Calculated properties

At the DFT (r2SCAN) level, MgMn2ZnGe2 (P4mm, No. 99) shows a ΔHf of -0.2 eV/atom.

At the DFT (r2SCAN) level, Mg3FeInN4 (P1, No. 1) shows a calculated density of 4.31 g/cm^3, a decomposition energy (negative if stable) of 12 meV/atom and a cohesive energy of 4.05 eV/atom.

According to DFT (r2SCAN), Fe2PdAl3 (C2/m) has a calculated density of 6.28 g/cm^3, a decomposition energy (negative if stable) of 64 meV/atom, a cohesive energy of 4.44 eV/atom and a total DOS at the Fermi energy of 0.35 per eV per atom.

According to DFT (r2SCAN), Be12Sb4O21 (P1, No. 1) has a magnetic moment of 0.0 Bohr magnetons per atom.

At the DFT (r2SCAN) level, Na2W4O13 (C2/m, No. 12) (NM calculation) shows a calculated density of 6.42 g/cm^3 and a cohesive energy of 5.95 eV/atom.

According to DFT (r2SCAN), alpha′-FeCo has a shear modulus of 118 GPa and a modulus of elasticity in tension of 297 GPa.

According to HSE06+D3, SnIr2O7 (P2_1/c, No. 14) has a computed minimum direct energy gap of 1.22 eV and a calculated density of 9.07 g/cm^3.

According to DFT (r2SCAN), pyrite-type CoSe2 has a ΔHf of -0.3 eV/atom. Experiment gives it a formation enthalpy of -105.5 kJ/mol, or -0.3645 eV/atom (298.15 K, selected mean of calorimetric and electrochemical cell values).

At the DFT (r2SCAN) level, Be13Si3B6C2 (I-43m, No. 217) shows a B0 of 172 GPa.

According to derived from a Pourbaix diagram (r2SCAN, with tabulated energies of ions and oxides), hexagonal NiTe has a largest thermodynamic driving force for aqueous decomposition at pH 14 over the −0.2 to 0.2 V potential window, normalized per Ni atom of 0.35 eV.

At the r2SCAN+rVV10 level, the (111) surface of Cs3Cd2VS6 (C2/c) shows a surface formation energy of 0.2 J m⁻².

At the HSEsol level, InI (Cmcm, No. 63) shows a mean atomic volume of 35 Å3/atom. Experiment gives it a volume of 37.35 Å³/atom (diffraction).

According to r2SCAN+U, La5V2O12 (C2, No. 5) has a mean atomic volume of 15 Å3/atom.

At the DFT (r2SCAN) level, MnPd (P2_1/c, No. 14) shows a shear modulus of 42 GPa and a modulus of elasticity in tension of 115 GPa.

At the DFT (r2SCAN) level, V2NiCuSi2 (Pmc2_1, No. 26) shows a ΔHf of -0.5 eV/atom.

According to r2SCANh, FePO4 (P-1) has a mean atomic volume of 13 Å3/atom. Experimentally, FePO4 (P3121) has a volume of 13.66 Å³/atom (293 K, diffraction).

At the PBEsol+DMFT at 600 K, paramagnetic level, KSr2RuNb2O9 (P2/m, No. 10) (double counting: following, bands: pbesol, kelvin: 600) (remark: with its metals' d counts shifted unequally) shows a DMFT mass enhancement 1/Z of 1.75 and a Sommerfeld coefficient γ per formula unit from DMFT of 12.4 mJ/(mol K²).

According to DFT (r2SCAN), YGe3N3 (P-3m1, No. 164) has a calculated density of 5.18 g/cm^3, a decomposition energy (negative if stable) of 337 meV/atom, a cohesive energy of 4.61 eV/atom and a total DOS at the Fermi energy of 0.24 per eV per atom.

At the a fit to the RPA's screening (on r2SCAN's bands) level, S (P4/n, No. 85) shows an inverse range of the dielectric screening of 1.18 Å⁻¹.

According to DFT (r2SCAN), the (0001) facet of CaPd6TiSe2S6 (R-3, No. 148) (remark: perhaps lowered by a distortion) has a surface formation energy of 0.6 J m⁻².

According to PBEsol+DMFT at 600 K with a fixed double counting, NbMnB2 (Pnma, No. 62) has a spectral weight on magnetic ions normalised to the total at the poorer edge of the DMFT energy gap, assigned 0 if there is no gap or a broad band sets it of 0.00 %.

At the r2SCAN+rVV10 level, BiInNbTe5 (P1, No. 1) shows a calculated density of 6.62 g/cm^3, a decomposition energy (negative if stable) of 25 meV/atom, a cohesive energy of 3.46 eV/atom and a total DOS at the Fermi energy of 0.14 per eV per atom.

At the r2SCAN+U level, LaNiInRuO6 (R3) shows a mean atomic volume of 12 Å3/atom.

At the DFT-PBEsol level, Fe2NbSn (Fm-3m, No. 225) shows a calculated density of 9.50 g/cm^3 and a total DOS at the Fermi energy of 0.38 per eV per atom.

According to DFT (r2SCAN), CoIr2 (P63mc) has a ΔHf of 0.0 eV/atom.

According to r2SCAN+U, YCoMnO5 (P-1, No. 2) has a calculated density of 5.27 g/cm^3 and a decomposition energy (negative if stable) of 28 meV/atom.

At the r2SCAN+rVV10 level, CuMoS2 (P2_1/c, No. 14) shows a mean atomic volume of 16 Å3/atom.

At the r2SCAN+rVV10 level, Cu2CTe3 (Imm2, No. 44) shows a calculated density of 6.59 g/cm^3, a decomposition energy (negative if stable) of 479 meV/atom, a cohesive energy of 3.48 eV/atom and a total DOS at the Fermi energy of 0.29 per eV per atom.

According to DFT (r2SCAN), CaTi5Ag (P21/m) has a ΔHf of 0.0 eV/atom.

At the HSE06 with spin-orbit coupling level, Ba4Ag2PbBi2Te4Se2 (R-3m) shows a difference between the direct and fundamental band gaps (HSE06+SOC) of 0.14 eV, a HSE06 band gap reduction due to spin-orbit coupling of 0.08 eV and a band gap calculated using HSE06 without spin–orbit coupling of 0.21 eV.

According to DFT (r2SCAN), LiLuScTaO6 (Pc, No. 7) has a magnetic moment of 0.0 Bohr magnetons per atom.

According to PBEsol, harmonic, Ca3Pm3TlSnN2 (R-3m, No. 166) has a softest optical mode frequency at q = 0 in GGA-PBEsol (negative if unstable) of -30 cm-1, a highest zone-centre vibrational frequency in PBEsol neglecting LO–TO splitting of 422 cm-1, a minimum phonon wavenumber over wave vectors that double the unit cell (DFT-PBEsol, negative when imaginary) of 18 cm-1, a most negative phonon frequency (PBEsol, 0 if no imaginary modes) of -30 cm-1 and a highest phonon frequency calculated with PBEsol of 431 cm-1.